compound, space group, system, functional, remark, result, observed
GaB2NAs2, P3m1, -, HISS, -, calculated min. direct gap 1.385 eV, -
Ga2AlP3, Cm, -, PBEsol+D3(BJ), -, calculated min. direct gap 1.482 eV, -
C2H4N2S2, P21/c, -, evGW@r2SCAN, -, calculated min. direct gap 4.645 eV, -
Cu2PbSnSeTe3, Ama2, keeping the Cu2CdSnSeTe3 lattice, HSE06, -, calculated min. direct gap 1.210 eV, -
BaTi2O5, Pnma, biaxially strained by -0.75% in the (100) plane, B3PW91, -, calculated min. direct gap 4.947 eV, -
SrTlO6Br, P312, keeping the SrTlO6I lattice, HSE06, -, calculated min. direct gap 2.367 eV; modulus of rigidity (Hill average) 31.96 GPa; Young's modulus (Voigt–Reuss–Hill average) 82.68 GPa; C11 158.6 GPa; C12 84.87 GPa; C13 25.72 GPa, -
Sn3S5Se, R3, -, sX-LDA, -, calculated min. direct gap 1.833 eV, -
InGa3PNAs2, Pmm2, -, r2SCAN-L, doubtful: the gap is so narrow that the bands may be crossed or inverted, calculated min. direct gap 0.030 eV, -
HfTiNi2Si2, R3m, -, SCAN, -, calculated min. direct gap 1.214 eV, -
CaF2, Fm-3m, -, HSE03, -, calculated min. direct gap 9.341 eV; hole effective mass mh* harmonically averaged over directions 1.960 m₀, smallest direct gap 12.1 eV (far-UV reflectance)
InYAl2N4, P3m1, biaxially strained by +3% in the (0001) plane, GW (G0W0 from PBEsol), -, calculated min. direct gap 2.204 eV, -
alpha-tetrathiafulvalene (C6H4S4), -, under 8 GPa, r2SCAN+D4, -, calculated min. direct gap 0.780 eV, -
Sb2Se2Te, R-3m, +2% [11-20] uniaxial strain, rVV10, doubtful: the gap is so narrow that the bands may be crossed or inverted, calculated min. direct gap 0.092 eV, -
CBrN, Pmmn, at 1.5 GPa, r2SCAN+D3(BJ), -, calculated min. direct gap 5.347 eV, -
cubic WO3, -, under 10 GPa, MS-B86bl, -, calculated min. direct gap 1.815 eV, "WO3 (P21/c) at ambient pressure: smallest direct gap 3.5 eV (direct optical gap, photoelectrochemical)"
PF3, Ama2, under 8 GPa, LDA, -, calculated min. direct gap 5.545 eV, -
ZrSnPtS6, P3m1, biaxially strained by +0.5% in the (0001) plane, HSE06+D3, -, calculated min. direct gap 2.042 eV; E(ε) − E(0) 0.586 meV per atom; average in-plane stress (tensile positive) 0.933 GPa, -
C2H6Mg, P21/c, -, DD-r2SCANH, -, calculated min. direct gap 6.416 eV, -
BiS2, C2/m, +1.6% [001] uniaxial strain, GW (G0W0 from r2SCAN), -, calculated min. direct gap 1.899 eV, -
Y2Ga4ScAlN8, Amm2, "-3% [001] uniaxial strain, lateral dimensions fixed", r2SCAN, -, calculated min. direct gap 2.240 eV, -
ZrSnSe2S2, P-4, -, GLLB-SC, -, calculated min. direct gap 2.352 eV, -
C6H7N3O3, P21/c, biaxially strained by +0.8% in the (001) plane, HSE06+D3(BJ), -, calculated min. direct gap 4.196 eV, -
B3N2As, R32, -, optB88-vdW, -, calculated min. direct gap 1.669 eV, -
Mg2LaBiO6, R3, -, HSE06, -, calculated min. direct gap 3.486 eV, -